crystal & symmetry & case & method & remark & result & expt. \\
\hline
Sr$_2$Sc$_2$CAs$_2$ & No. 187 & - & PBE & - & electronic DOS in a window of about ±0.4 eV centered on the Fermi energy 0.348 states/eV per atom & - \\
Al$_3$Ga$_2$P$_3$As$_2$ & No. 8 & - & PBEsol & - & lattice constant a 6.788 angstrom; b-axis lattice constant 3.919 angstrom; c lattice constant 16.17 angstrom & - \\
cesium hafnium chloride (Cs$_2$HfCl$_6$) & No. 225 & (111) slab, film thickness 11.9 Å & HSE06@PBE & - & computed band gap 5.88 eV & bulk Cs2HfCl6 (Fm-3m): optical gap = 5.6 eV (powder, photoluminescence excitation maximum of the intrinsic 375 nm emission) \\
TaWMoN3 & R3 & neutral C interstitial, 24-atom cell & revTPSS & - & electronic DOS in a window of about ±0.4 eV centered on the Fermi energy 0.402 states/eV per atom & - \\
ScGe$_2$SbTe$_5$ & No. 156 & neutral Ge on the Te site (next to 3 Sc), pure-element reservoirs, 36-atom supercell & PET-OMat-S (machine-learned potential) & doubtful: it includes the strain energy of another functional's geometry & E$_f$ 2.57 eV & - \\
MgZn2O3 & C2 & (100) surface, 4.8 Å film & PBEsol & - & surface energy γ 1.25 J/m² & - \\
ordered Mg$_{0.5}$Zn$_{0.5}$Se & No. 156 & - & revPBE+D3 & - & electron effective mass m* 0.14 m_0 & - \\
Co$_4$HfZrSi$_4$ & No. 12 & (010) slab, film thickness 5.6 Å & PBE & - & surface energy γ 2.54 J/m² & - \\
GaAl4As4Sb & R3m & (11-20) surface, 6.1 Å film & PBE & - & electron affinity χ 4.88 eV & - \\
GeSb$_2$Se$_2$Te$_2$ & - & I-on-Te substitution (3-fold site) in a sheet, 1/8 substitution & HSE06 & doubtful & work function 4.74 eV & - \\
FeCoNi & No. 107 & (100) slab, film thickness 5.0 Å & PBE & - & net magnetic moment μ 1.78 μB per atom & - \\
Ga$_2$Te$_2$S & No. 9 & - & LDA & doubtful & harmonic mean of the directional hole effective masses 0.772 m_0 & - \\
In$_2$GaAlSb$_4$ & No. 25 & - & PBE & - & E$_{form}$ -0.14 eV atom⁻¹ & - \\
ZrVN2 & R-3m & (10-10) surface, 4.5 Å film & PBEsol & - & electronic DOS in a window of about ±0.2 eV centered on the Fermi energy 0.647 states/eV per atom & - \\
Sc$_3$InGa$_2$N$_6$ & No. 10 & - & PBEsol & - & density 6.014 g cm⁻³; average distance from each atom to its closest neighbor 2.189 angstrom; lattice constant a 5.380 angstrom; b-axis lattice constant 3.151 angstrom; c lattice constant 7.707 angstrom; conventional-cell β 90.77 degrees & - \\
aluminum nitride (AlN) & No. 216 & Cd-on-Al substitution, 1/27 substitution & LAK & - & computed maximum gap around the Fermi energy 3.628 eV; computed energy gap between occupied and unoccupied states 0.000 eV & undoped AlN (zincblende, F-43m): band gap = 5.34 eV \\
Ti2CuAl & Pmmm & - & SevenNet-l3i5 (machine-learned potential) & - & E$_{form}$ -0.26 eV atom⁻¹ & - \\
Na2Zn & I4/mcm & (101) surface, 6.7 Å film & MACE-MPA-0 (machine-learned potential) & - & surface energy γ 0.25 J/m² & - \\
bismuth telluride (Bi$_2$Te$_3$) & No. 166 & 2D slab, 2-layer & HSEsol & - & electron affinity χ 4.40 eV & Bi2Te3 (R-3m): electron affinity = 5.2 eV \\
Hf$_2$TiNbN$_4$ & No. 10 & Bi-on-Hf substitution (site 2 of 2), 1/8 substitution & PET-OMat-S (machine-learned potential) & - & substitution energy 7.97 eV & - \\
GaBAl$_2$As$_2$Sb$_2$ & No. 8 & (010) slab, film thickness 10.0 Å & PBE0@PBE & - & computed lowest direct band-gap energy E$_{dir}$ 2.072 eV & - \\
rutile zinc fluoride & - & Al-on-Zn substitution, 1/8 substitution & PBE & - & substitution energy -2.38 eV & - \\
HfTi3 & P63/mmc & (0001) surface, 7.0 Å film & r2SCAN & - & surface energy γ 2.15 J/m² & - \\
HfZrGeSiO$_8$ & No. 82 & - & PW91 & - & electron effective mass m* 1.46 m_0 & - \\